Computed values

- CaBi2F8 [I4/mmm]: DFT (r2SCAN) cell volume per atom 15.7 Å^3/atom
- SrGeTeO6 [P312]: hybrid DFT (HSE06) cell volume per atom 13.5 Å^3/atom [experiment: volume 13.34 Å³/atom (diffraction)]
- La2CdO4 [C2/m]: DFT (r2SCAN) ρ 6.13 g/cm^3, decomposition energy (negative if stable) 41 meV/atom, cohesive energy 5.85 eV per atom
- Tl3BSe3 [P21/m]: hybrid DFT (HSE06) calculated band gap Eg 1.50 eV
- NiRu3Rh2 [P-62m]: DFT (r2SCAN) formation energy per atom 0.09 eV per atom
- La3Pt2Ge5 [Cmcm]: DFT (r2SCAN) ρ 8.65 g/cm^3, decomposition energy (negative if stable) 19 meV/atom, cohesive energy 5.27 eV per atom, density of states at the Fermi energy 0.42 per eV per atom
- LaSbTe [Pnma]: hybrid DFT (HSE06) calculated Eg^dir 0.86 eV
- ScZr4Cl5 [P-1]: r2SCAN+D4 ρ 4.25 g/cm^3, decomposition energy (negative if stable) 9 meV/atom, density of states at the Fermi energy 0.19 per eV per atom
- HoCu4Pb [F-43m]: DFT (r2SCAN) ρ 10.75 g/cm^3, decomposition energy (negative if stable) 123 meV/atom, density of states at the Fermi energy 0.45 per eV per atom
- NdPtSb [P63mc]: DFT (PBEsol) (remark: 4f moments left out) net magnetic moment μ 0.00 μB/atom
- Li2NiF5 [Cm]: r2SCAN+U cell volume per atom 10.2 Å^3/atom
- PdCuAu [P4/mmm]: DFT (r2SCAN) formation energy per atom -0.12 eV per atom
- naldrettite (Pd2Sb): DFT (r2SCAN) bulk modulus B 138 GPa
- AgTaO3 [Cmcm]: DFT (r2SCAN) ε_elec from r2SCAN 5.49
- CoPd2F6 [P42/mnm]: r2SCAN+U maximum magnetic moment on an individual atom 2.61 μ_B, magnetization 0.00 T, E(lowest non-FM order) − E(FM) -55.7 meV per magnetic atom
- NpRh2Al2 [I4/mmm]: DFT (PBE) net magnetic moment μ 0.00 μB/atom
- SrHf2O4F2 [P21/c]: hybrid DFT (HSE06) calculated band gap Eg 5.86 eV
- BaCaFe4O8 [P-31m]: r2SCAN+U maximum magnetic moment on an individual atom 3.66 μ_B, magnetization 0.00 T, E(lowest non-FM order) − E(FM) -316 meV per magnetic atom
- Cs3RbI4 [Im-3m]: DFT (r2SCAN) formation energy per atom -1.75 eV per atom
- BaEr6Ir2Po2 [Imm2]: DFT (r2SCAN) (remark: 4f moments left out) maximum magnetic moment on an individual atom 0.14 μ_B, magnetization 0.05 T, magnitude of the spin polarisation P at the Fermi energy 17 %
- MnFeF5 [C2221], transition: Néel: r2SCAN+U fit to orders Curie-Weiss temperature from energy mapping -372 K, magnon bandwidth from energy mapping 39 meV, spin-wave velocity vsw from exchange constants fitted to different magnetic orders 11.6 km/s
- NaVBr3 [R32]: r2SCAN+rVV10 ρ 3.99 g/cm^3, decomposition energy (negative if stable) 45 meV/atom, cohesive energy 3.55 eV per atom
- KIOF4 [P4/n]: DFT (r2SCAN) net magnetic moment μ 0.00 μB/atom
- Fe3GeO6 [C2]: r2SCAN+U formation energy per atom -1.69 eV per atom
- MgCo2V2O8 [C2/m]: r2SCAN+U cell volume per atom 11.0 Å^3/atom
- CsY2CuSe4 [Cmcm]: r2SCAN+rVV10 ΔE for loss of solid elemental Se 0.58 eV per Se atom, mass of selenium liberated in step 1 relative to initial sample mass 5.7 %
- ordered Ba0.5Sr0.5I2 [Pmc21]: HSEsol formation energy per atom -1.96 eV per atom
- Li2MoO3 [P-1]: r2SCAN+U cell volume per atom 9.4 Å^3/atom
- K2LiVS4 [Fddd]: DFT (PBE) calculated Eg^dir 1.57 eV
- lutetium oxyfluoride [R-3m]: HSE06+D3 calculated Eg^dir 7.09 eV, ρ 9.48 g/cm^3, decomposition energy (negative if stable) 10 meV/atom
- Na2Ru(OH)6 [P-1]: r2SCAN+rVV10 maximum magnetic moment on an individual atom 1.18 μ_B, magnetization 0.00 T
- TlAsS2 [P-1], no spin: r2SCAN+rVV10 bulk modulus B 18 GPa